First-principles data

CdI2 [P4_2/nmc, no. 137] was studied in DFT (LDA), where its volume equals 38 Å³ per atom. Measurements on CdI2 (P3m1) find a volume of 35.47 Å³/atom (diffraction).

Within DFT-PBEsol, Ta2O5 [I4/mmm, no. 139] is found to have a volume of 19 Å³ per atom. Experimentally, Ta2O5 (Pmmm) has a volume of 12.73 Å³/atom (diffraction).

Ti4InAlC2 [P-6m2, no. 187] was studied in DFT-PBE, where its volume equals 15 Å³ per atom.

Sn3Ge3As8 [R-3m] (at 2 GPa) was studied in CHGNet 0.3.0 (machine-learned potential), where its volume equals 24 Å³ per atom.